r²SCAN run on half-Heusler LuPtSb in #216 finished: cell parameter a = 6.492 Å [observed: a = 6.457 Å (half-Heusler C1b)]
r2SCAN+rVV10 run on TiMoSTe3 in #156, Ta at the Ti position (Ta_Ti), 1/4 substitution finished: cell parameter a = 3.536 Å, unit-cell edge length c = 13.67 Å, ⟨d_NN⟩ (dopant site, 3-fold coordination) = 2.433 Å, volumetric strain based on volume per atom = -0.084 %
HSE06 run on orthorhombic SrSnO3 in Pnma finished: cell parameter a = 5.724 Å, b-axis length = 8.073 Å, unit-cell edge length c = 5.706 Å, mass density = 6.406 g/cm^3, ⟨d_NN⟩ = 2.148 Å, shortest nearest-neighbor distance = 2.057 Å [observed: a = 4.033 Å (perovskite, on the paper's own axes), density 6.56 g/cm³ (orthorhombic, powder, X-ray density)]
r²SCAN run on CaPdNiP2 in #119 finished: cell parameter a = 4.024 Å, unit-cell edge length c = 9.531 Å, mass density = 5.749 g/cm^3, ⟨d_NN⟩ = 2.453 Å, shortest nearest-neighbor distance = 2.227 Å
r²SCAN run on IrPTe in #29 finished: cell parameter a = 6.065 Å, b-axis length = 6.100 Å, unit-cell edge length c = 6.056 Å
r²SCAN run on LiNbFeSn in F-43m, Co substituting for Fe, 1 in 8 (remark: doubtful) finished: cell parameter a = 6.142 Å, ⟨d_NN⟩ (dopant site, 8-fold coordination) = 2.668 Å, volumetric strain based on volume per atom = 1.126 %
r²SCAN run on SnSi3CGe3 in #25 finished: cell parameter a = 3.766 Å, b-axis length = 7.701 Å, unit-cell edge length c = 5.348 Å
r²SCAN run on La3Al2 in #127, Sr at the La position (Sr_La) (6-fold site), 1/18 substitution finished: cell parameter a = 8.137 Å, unit-cell edge length c = 4.797 Å, ⟨d_NN⟩ (dopant site, 6-fold coordination) = 3.455 Å, volumetric strain based on volume per atom = 0.604 %
r²SCAN run on Ta4CuGa in #97 finished: cell parameter a = 6.252 Å, unit-cell edge length c = 5.015 Å
r²SCAN run on wolframite-type InVO4 in P2/c, Li substituting for V, 1 in 4 finished: cell parameter a = 4.698 Å, b-axis length = 5.765 Å, unit-cell edge length c = 5.183 Å, ⟨d_NN⟩ (dopant site, 6-fold coordination) = 2.121 Å, volumetric strain based on volume per atom = 6.284 %
r²SCAN run on MnCu2Ga in P4/mmm, Pb substituting for Ga, 1 in 8 finished: cell parameter a = 3.760 Å, unit-cell edge length c = 3.742 Å, ⟨d_NN⟩ (dopant site, 12-fold coordination) = 2.747 Å, volumetric strain based on volume per atom = 3.150 %
r²SCAN run on Ga3B4P7 in #119, Ge at the Ga position (Ge_Ga) (site 2 of 2), Ge doping level: 6.67% finished: cell parameter a = 3.446 Å, unit-cell edge length c = 35.44 Å, ⟨d_NN⟩ (dopant site, 4-fold coordination) = 2.300 Å, volumetric strain based on volume per atom = -0.111 %
HSE06 run on Hf3ZrO8 in C2/m, Ti substituting for Hf (site 1 of 2), 1 in 12 finished: cell parameter a = 9.649 Å, b-axis length = 6.427 Å, unit-cell edge length c = 4.827 Å, ⟨d_NN⟩ (dopant site, 6-fold coordination) = 1.986 Å, volumetric strain based on volume per atom = -1.196 %
r²SCAN run on chalcopyrite CdGeAs2, Se at the Ge position (Se_Ge), Se doping level: 25% finished: cell parameter a = 6.018 Å, unit-cell edge length c = 11.56 Å, ⟨d_NN⟩ (dopant site, 4-fold coordination) = 2.637 Å, volumetric strain based on volume per atom = 3.405 %
r²SCAN run on Sc4C2SbP in P-6m2 finished: cell parameter a = 3.419 Å, unit-cell edge length c = 13.40 Å
r²SCAN run on alpha-Co2Si, Pt at the Co position (Pt_Co) (site 1 of 2), 1/16 substitution finished: cell parameter a = 4.921 Å, b-axis length = 3.732 Å, unit-cell edge length c = 7.003 Å, ⟨d_NN⟩ (dopant site, 13-fold coordination) = 2.576 Å, volumetric strain based on volume per atom = 2.725 %
PBEsol run on Y3Pt2Ni, thin film exposing the (110) face, film thickness ~12 Å, {110}-oriented with respect to the parent cubic axes finished: cell parameter a = 4.830 Å, b-axis length = 10.25 Å, ⟨d_NN⟩ = 2.826 Å, separation of the outermost nuclei along the surface normal = 9.857 Å
r²SCAN run on Cu3Al in #139, Pd at the Cu position (Pd_Cu) (site 2 of 2), Pd doping level: 4.17% finished: cell parameter a = 3.631 Å, unit-cell edge length c = 7.388 Å, ⟨d_NN⟩ (dopant site, 12-fold coordination) = 2.617 Å, volumetric strain based on volume per atom = 1.004 %
HSE06 run on Sc4CdZnO8 in #216 finished: cell parameter a = 8.869 Å
r²SCAN run on Fe3Al2Si3 in #2, Sn at the Al position (Sn_Al) (15-fold site), 1/8 substitution (remark: doubtful) finished: cell parameter a = 4.588 Å, b-axis length = 6.320 Å, unit-cell edge length c = 7.467 Å, ⟨d_NN⟩ (dopant site, 15-fold coordination) = 2.836 Å, volumetric strain based on volume per atom = 2.251 %
r²SCAN run on B2 PdAl in Pm-3m, Ga substituting for Pd, 25% Ga finished: cell parameter a = 3.079 Å, ⟨d_NN⟩ (dopant site, 8-fold coordination) = 2.687 Å, volumetric strain based on volume per atom = 2.701 %
r²SCAN run on LaN2 in #139, C at the N position (C_N), C doping level: 2.5% finished: cell parameter a = 3.743 Å, unit-cell edge length c = 6.253 Å, average distance from the impurity site to its closest neighbour = 1.210 Å, volumetric strain based on volume per atom = 0.941 %
HSE06 run on Cr3AgO8 in #2, vanadium at the Cr position (6-fold site), 1/9 substitution finished: cell parameter a = 5.101 Å, b-axis length = 5.103 Å, unit-cell edge length c = 7.235 Å, ⟨d_NN⟩ (dopant site, 6-fold coordination) = 1.980 Å, volumetric strain based on volume per atom = 0.881 %
r²SCAN run on IrNiCu2 in #99 finished: cell parameter a = 2.617 Å, unit-cell edge length c = 7.020 Å, mass density = 13.06 g/cm^3, ⟨d_NN⟩ = 2.513 Å, shortest nearest-neighbor distance = 2.496 Å